Simulation summary

alpha-boron suboxide (-2% (0001) biaxial strain) was studied in LAK, where its computed E_gap equals 2.4 eV. Within HSE06@PBE, w-boron nitride (P6_3mc, #186) (-0.8% (11-20) biaxial strain) is found to have a computed E_gap of 6.5 eV. When unstrained BN (hexagonal, P63/mmc) is measured, the band gap is 6.4 eV (approximate). cubic lithium antimonide (ε_[111] = -0.75%, uniaxial) was studied in HSE06@PBE, where its computed E_gap equals 1.2 eV. Experimentally, unstrained Li3Sb (β, Fm-3m) has a band gap of 1.25 eV. Within HSE06@PBE, antifluorite lithium sulfide (Fm-3m, #225) is found to have a computed E_gap of 4.3 eV. CaAl2Si2-type BaCd2As2 (P-3m1) was studied in optB88-vdW (remark: doubtful: the gap is so narrow that the bands may be crossed or inverted), where its computed E_gap equals 0.1 eV. Experimentally, BaCd2As2 (P-3m1) has a band gap of 0.4 eV (CaAl2Si2-type trigonal, ceramic, four-probe electrical resistivity versus temperature). fcc titanium (at 4 GPa) was studied in r2SCAN, where its computed E_gap equals 0.0 eV. Experiment gives Ti (P63/mmc) at ambient pressure a band gap of 0 eV (a metal, no gap). Within GW (G0W0 from PBE), beta-cristobalite silica (I-42d, #122) (ε_[001] = +1%, uniaxial) is found to have a computed E_gap of 8.9 eV. In the lab, unstrained SiO2 (amorphous, fused silica) shows a band gap of 9.0 eV (298 K). Within HSE06@PBE, InAl3As4 (P-43m) is found to have a computed E_gap of 2.1 eV. Within WC, cubic palladium (Pd) (Fm-3m, #225) (at 4 GPa) is found to have a computed E_gap of 0.0 eV. In experiments on Pd (Fm-3m) at ambient pressure, the band gap is 0 eV (a metal, no gap). Within PBEsol, AlB2-type ScB2 (P6/mmm) is found to have a computed E_gap of 0.0 eV. In the lab, ScB2 (P6/mmm) shows a band gap of 0 eV (a metal, no gap). trigonal ScInAlN3 (P3m1, #156) was studied in PW91, where its computed E_gap equals 1.7 eV. hexagonal CuYO2 (P6_3/mmc, #194) (with the lattice vectors of CuInO2) was studied in PBE+D2, where its computed E_gap equals 2.7 eV. In the lab, unstrained CuYO2 (phase not stated) shows an optical gap of 3.5 eV.